Calculated properties

Calculations on indium aluminum nitride (InAl2N3) (P-3m1, No. 164) (under uniaxial strain of +2% in the [1-100] direction) with PBEsol yield a strain energy of 4.215 meV per atom and a stress along the uniaxial loading direction (positive for tension) of 6.894 GPa.

With r²SCAN-L, we obtain for antimonic oxide (C2/c, No. 15) a cell volume per atom of 11.6 Å3/atom. Experiment gives it a volume of 11.37 Å³/atom (diffraction).

With AM05, we obtain for Al5P2As3 (Cm, No. 8) (remark: doubtful: it includes the strain energy of another functional's geometry) a heat of formation of -0.45 eV/atom.

Calculations on intermetallic MnAu2Ga (Fm-3m, No. 225) (under uniaxial strain of +1.2% in the [110] direction) with r²SCAN+rVV10 yield a net magnetic moment μ of 1.04 μ_B/atom.

Calculations on lanthanum orthovanadate (I4_1/a, No. 88) with PBEsol (remark: without LO-TO splitting) yield a top zone-centre optical mode of 835 cm-1. Measurements on LaVO4 (monoclinic monazite, P21/c) find a highest zone-centre phonon of 874.1 cm⁻¹ (powder, 300 K, Raman spectroscopy).

Calculations on GaAlB3N5 (R3m) with r²SCAN yield a lowest zone-centre optic mode frequency (negative when imaginary) of 133.0 cm-1, an isotropic average of the lattice thermal conductivity tensor at 300 K of 42.98 W/m·K, a phonon thermal conductivity perpendicular to the c-axis at 300 K of 54.51 W/m·K and an average lattice thermal conductivity of the isotopically pure crystal at 300 K of 45.20 W/m·K.

Calculations on Li3Zr3Pd2PtGa3 (Imm2) with PET-OMat-S+D3(BJ) (machine-learned potential) yield a cell volume per atom of 15.3 Å3/atom.

Calculations on scandium aluminum nitride (Sc5AlN6) (Cmmm, No. 65) with HSE06 yield a me* of 0.27 m₀.

With DD-RSH-CAM, we obtain for LaGeN2F (Cmcm, No. 63) (under uniaxial strain of -1.6% in the [100] direction) a theoretical E_gap of 3.36 eV.

Calculations on Ga5P2As3 (Imm2) with r²SCAN yield a me* of 0.08 m₀.

Calculations on intermetallic Mo2Ga (I4/mmm, No. 139) with r²SCAN yield a cell volume per atom of 15.3 Å3/atom.

With MS2, we obtain for intermetallic ZrPdAl2 (Cmcm, No. 63) (remark: doubtful: it includes the strain energy of another functional's geometry) a heat of formation of -0.75 eV/atom.

With HSE06, we obtain for Ca2PH (P-3m1, No. 164) a lowest zone-centre optic mode frequency (negative when imaginary) of -472.3 cm-1.

Calculations on Zn6S5O (Pm) with HSE06 yield a cell volume per atom of 18.5 Å3/atom.

Calculations on strontium calcium iridium germanide (SrCaIr4Ge4) (Cmmm, No. 65) (+1.5% equibiaxial strain in (001), other strain components zero) with PBEsol+SOC yield an average DOS within approximately ±0.2 eV of the Fermi level of 0.280 states/eV per atom.

Calculations on tilasite (MgCaAsO4F) (at 8 GPa) with PBEsol yield a lowest zone-centre optic mode frequency (negative when imaginary) of 48.91 cm-1, a mean electronic dielectric constant ε∞ of 3.090 and a directionally averaged long-wavelength refractive index of 1.758. When MgCaAsO4F (tilasite, C2/c) at ambient pressure is measured, the refractive index is 1.66 (single crystal, at 589 nm, single listed index).

Calculations on intermetallic Ta3NbMo2 (P4/mmm, No. 123) with HSE12s yield an average DOS within approximately ±0.2 eV of the Fermi level of 0.826 states/eV per atom.

Calculations on H2HgNCl (Pmma) with optB86b-vdW yield a theoretical minimum direct energy gap of 2.662 eV.

Calculations on intermetallic TiCo4Al3 (I4/mmm, No. 139) with PET-OMat-S (machine-learned potential) (remark: without LO-TO splitting) yield a top zone-centre optical mode of 376 cm-1.

Calculations on intermetallic Zr3CoNi2Zn3 (P-62m, No. 189) with HSE06 yield a theoretical E_gap of 0.00 eV.

With r²SCAN+SOC, we obtain for lanthanum platinum silver silicide (LaPt2AgSi2) (P-3m1, No. 164) a theoretical E_gap of 0.00 eV.

With r²SCAN, we obtain for anatase-type zirconium(IV) oxide (+2.4% (110) biaxial strain) a lowest zone-centre optic mode frequency (negative when imaginary) of 112.9 cm-1, an isotropic average of the lattice thermal conductivity tensor at 300 K of 13.43 W/m·K, a phonon thermal conductivity perpendicular to the c-axis at 300 K of 15.95 W/m·K and an average lattice thermal conductivity of the isotopically pure crystal at 300 K of 13.56 W/m·K. In experiments on unstrained ZrO2 (phase not stated), the thermal conductivity is 2 W/(m K) (ceramic, stabilised) and the thermal conductivity is 2.1 W/(m K) (ceramic, 298 K).

Calculations on vanadium gallium germanide (V4GaGe) (P4/mmm, No. 123) (+2% (001) biaxial strain) with LDA yield a theoretical E_gap of 0.00 eV.

With PBEsol, we obtain for intermetallic SrY3Zn2 (P4/mmm, No. 123) a lowest zone-centre optic mode frequency (negative when imaginary) of 60.21 cm-1, an ab-plane electron-phonon resistivity at 300 K of 73.28 μΩ·cm, a phonon-induced electrical resistivity in the c direction at 300 K of 360.0 μΩ·cm, an e-ph coupling constant of 0.678 and an electron mean free path at 300 K of 1.925 nm.